[GGA-PBEsol] yttrium diboride in I4/mmm: V/N = 15.0 Å³/atom; vs experiment: YB2 (P6/mmm): volume 11.98 Å³/atom (diffraction)